First-principles data

Formula	Symmetry	Case	measured	Theory	Remark	Result
Hf2Sn3S6Se4	P3m1	at 3 GPa	-	HSE06+D3	-	a 3.648 Å; cell length c 28.79 Å; D_calc 6.111 g/cm3; mean NN distance 2.568 Å; shortest center-to-vertex distance in the Se coordination polyhedron 2.643 Å; largest Se–ligand distance in the first coordination shell 2.646 Å
rhombohedral MoSi4C5	R3m	-	-	MACE-MPA-0 (machine-learned potential)	without LO-TO splitting	maximum zone-center phonon frequency (no LO-TO splitting) 851 cm^-1
hexagonal AuPb	P6_3/mmc	fixed AuSn cell	-	DFT-HSE06	-	elastic tensor component C13 89.80 GPa; elastic tensor component C33 172.4 GPa; elastic tensor component C44 39.94 GPa; ν_VRH 0.425
Ca3GeO	Imma	-1% uniaxial strain along [100]	-	r²SCAN+D3(BJ)-ATM	-	strain energy 0.854 meV/atom; σ_uniaxial (tensile > 0) -1.338 GPa
Cr3WTi2C6	C2/m	-	-	DFT-r2SCAN	-	theoretical electronic band gap 0.00 eV
cubic SbSe2	Pa-3	-	-	HSE06+D3(BJ)	doubtful: it includes the strain energy of another functional's geometry	formation energy 0.04 eV atom⁻¹
monoclinic Sr3Al2Cd4	C2/m	-	-	DFT-PBEsol	-	formation energy -0.29 eV atom⁻¹
tetragonal VNbTaO6	P4_2nm	FM ordering	-	AM05	-	net magnetic moment μ 0.33 μB per atom
LaMn7O12	Im-3	-	LaMn7O12 (C2/m): net moment = 0.2 μB/atom (a remanent moment, at a low temperature, by magnetisation measurements, on a polycrystal)	MS-PBEl	-	net magnetic moment μ 1.40 μB per atom
orthorhombic RhAs	Pnma	+0.8% [001] uniaxial strain	unstrained RhAs (B31, Pnma): band gap = 0 eV (a metal, no gap)	DFT-PBEsol	-	theoretical electronic band gap 0.00 eV
rhombohedral C3I3As3	R-3c	P = 3 GPa	-	r²SCAN+rVV10	-	hole effective mass (harmonic mean over directions) 1.045 m0
Al2GeS	I-42d	-	-	DFT-PBEsol	-	effective mass of electrons 0.31 m0
trigonal Ru3Ir	P3m1	-	-	DFT-r2SCAN	-	mean atomic volume 13.7 Å³ per atom
hexagonal TiB2	-	sheared by +3.38% between the [1-100] and [11-20] axes	-	DFT (LDA)	-	electronic DOS in a window of about ±0.2 eV centered on the Fermi energy 0.124 states/eV per atom; strain energy 9.243 meV/atom; shearing stress (τ) 10.74 GPa
Sc2Ta2BC2	P1	-	-	DFT-r2SCAN	-	formation energy -0.61 eV atom⁻¹
orthorhombic Mg2Zn5O7	Imm2	Imm2-type order, 29% pairs of dissimilar atoms	-	vdW-DF	-	hole effective mass (harmonic mean over directions) 0.757 m0
Al5P2AsSb2	I-4m2	-	-	DFT-r2SCAN	-	elastic tensor component C33 107.0 GPa; elastic tensor component C44 51.19 GPa; ν_VRH 0.260; Vickers hardness (empirical model) 6.187 GPa; longitudinal sound velocity vl (polycrystalline) 5.989 km/s; transverse wave speed cT in a polycrystalline solid 3.411 km/s
hexagonal UPdSb	P6_3/mmc	-	-	DFT-HSE06	doubtful: it includes the strain energy of another functional's geometry	formation energy -0.81 eV atom⁻¹
trigonal MnIr3Al2	P-3m1	moments aligned in the same direction	-	DFT-r2SCAN	-	mean atomic volume 13.6 Å³ per atom
hexagonal ZrRhGa	P-62m	-	-	DFT-HSE06	-	mean atomic volume 16.7 Å³ per atom
tetragonal Cd2B2SiO7	P-42_1m	-	-	SevenNet-0 (machine-learned potential)	-	mean atomic volume 10.3 Å³ per atom
rhombohedral Ti2ScN	R3m	-	-	MACE-MPA-0 (machine-learned potential)	-	elastic tensor component C44 38.93 GPa; ν_VRH 0.288; longitudinal sound velocity vl (polycrystalline) 7.086 km/s; transverse wave speed cT in a polycrystalline solid 3.865 km/s; elastic Debye temperature θD 521.6 K
cubic LaAlO3	Pm-3m	-2% biaxial strain in the (001) plane	unstrained LaAlO3 (Pm-3m): volume = 11.11 Å³/atom (diffraction)	DFT-r2SCAN	-	mean atomic volume 10.6 Å³ per atom
cubic ordered Sr0.5Ca0.5Y2O4	F-43m	-	-	DFT (LDA)	-	mean atomic volume 15.5 Å³ per atom
tetragonal ScIrFeB2	I-4m2	-	-	DFT-r2SCAN	-	theoretical electronic band gap 0.00 eV
rhombohedral Bi2SSe2	R3m	-	-	SevenNet-l3i5+D3(BJ) (machine-learned potential)	-	formation energy -0.42 eV atom⁻¹
trigonal CaCd2AsSb	P3m1	-	-	optPBE-vdW	-	mean atomic volume 27.4 Å³ per atom
Pt2SiSn	Fdd2	on the lattice of Pt2GeSn	-	DFT-HSE06	-	theoretical electronic band gap 0.00 eV
Ag4AlGaB2S8	C2	-	-	SCAN+rVV10	-	theoretical electronic band gap 2.16 eV
NiAgPd2Al2	P3m1	-	-	MACE-MPA-0 (machine-learned potential)	-	polycrystalline shear modulus in the Voigt-Reuss-Hill approximation 36.88 GPa; Hill-averaged Young's modulus 101.4 GPa; elastic tensor component C11 218.3 GPa; elastic tensor component C12 111.0 GPa; elastic tensor component C13 89.32 GPa; elastic tensor component C33 201.9 GPa
tetragonal V7InN2	P4/mmm	-	-	MACE-MPA-0 (machine-learned potential)	-	mean atomic volume 12.7 Å³ per atom
tetragonal NiAg8	I4/mmm	-	-	DFT-r2SCAN	-	a 8.616 Å; cell length c 4.004 Å; D_calc 10.30 g/cm3; mean NN distance 2.809 Å; shortest center-to-vertex distance in the Ni coordination polyhedron 2.810 Å; largest Ni–ligand distance in the first coordination shell 2.829 Å